* tetragonal HgFe5O8 (I-4m2, #119): PBE+U largest spin moment on one atom 4.290 μB
* rhombohedral vanadium(III) oxyfluoride (R-3m, #166): GGA-PBE largest spin moment on one atom 1.923 μB
* Sr2MnFeO6 (P4/mmm), +1.6% biaxial strain in the (100) plane: HSEsol largest spin moment on one atom 3.604 μB
* orthorhombic Na2NiAlF7 (Imma, #74): r²SCAN largest spin moment on one atom 1.723 μB [experimental value: Na2NiAlF7 (phase not stated): ordered moment 1.1 μB (for Ni, 4.2 K, neutron diffraction)]
* RbK2V3O8 (P-3m1): PBE+U largest spin moment on one atom 1.830 μB
* trigonal SrMn2As2 (P-3m1, #164), spins antiparallel between neighbouring (11-20) planes: GGA-PBEsol largest spin moment on one atom 3.579 μB [experimental value: SrMn2As2 (trigonal CaAl2Si2-type, P-3m1): ordered moment 3.6 μB (for Mn, neutron diffraction)]
* hexagonal gadolinium chloride, -1% strain applied along the [0001] axis: DFT-LDA largest spin moment on one atom 6.933 μB
* monoclinic BaFeInF7 (C2/c, #15): PBE+U largest spin moment on one atom 3.770 μB
* trigonal Mn2BiCl (P3m1, #156), 3 GPa: revPBE largest spin moment on one atom 3.923 μB
* rutile iron(II) fluoride: mBJ largest spin moment on one atom 3.782 μB [experimental value: ordered moment 4.05 μB (rutile, powder, for Fe, neutron diffraction)]
* orthorhombic perovskite lanthanum chromite, spins antiparallel between neighbouring (110) planes: r²SCAN+rVV10 largest spin moment on one atom 2.344 μB [experimental value: LaCrO3 (Pnma): ordered moment 2.8 μB (powder, for Cr, neutron diffraction)]
* cubic La2MnNiO6 (Fm-3m, #225): r²SCAN+rVV10 largest spin moment on one atom 2.998 μB [experimental value: La2MnNiO6 (double perovskite): ordered moment 3 μB (ceramic, for Mn, neutron diffraction)]
* triclinic chromium(II) bromide (P-1, #2): TASK largest spin moment on one atom 3.611 μB
* monoclinic CdMnTe2 (Cm, #8), +1.5% strain applied along the [010] axis: PW91 largest spin moment on one atom 4.090 μB
* monoclinic lithium iron(III) oxide (C2/m, #12): GGA-PBEsol largest spin moment on one atom 2.376 μB [experimental value: LiFeO2 (tetragonal, I41/amd): ordered moment 4.5 μB (for Fe, 77 K)]
* monoclinic Li2ZrMn3O8 (Cc, #9): PBE+U largest spin moment on one atom 3.850 μB
* tetragonal manganese selenide (I-4m2, #119): HSE03 largest spin moment on one atom 4.432 μB
* Hf2TaTiO8 (Pmm2): GGA-PBEsol largest spin moment on one atom 0.467 μB
* tetragonal gadolinium cuprate (I4/mmm, #139): PW91 largest spin moment on one atom 6.881 μB
* hexagonal CsVBr3 (P6_3/mmc, #194), ferromagnetic order: GGA-PBEsol largest spin moment on one atom 2.478 μB [experimental value: CsVBr3 (CsNiCl3 type, P63/mmc): ordered moment 1.8 μB (for V, extrapolated to 0 K, neutron diffraction)]
* orthorhombic chromium tantalate (Cmmm, #65), -2% equibiaxial strain in (001): GGA-PBEsol largest spin moment on one atom 2.651 μB
* monoclinic InVAs2I2 (Cm, #8): SCAN largest spin moment on one atom 1.183 μB
* tetragonal Ba2CoZnS4 (P4/mmm, #123): GGA-PBEsol (remark: doubtful) largest spin moment on one atom 1.288 μB
* CoNiO4, two-dimensional structure, uniaxial Δa/a0 = -1%, with a the shortest lattice vector: HSE largest spin moment on one atom 1.005 μB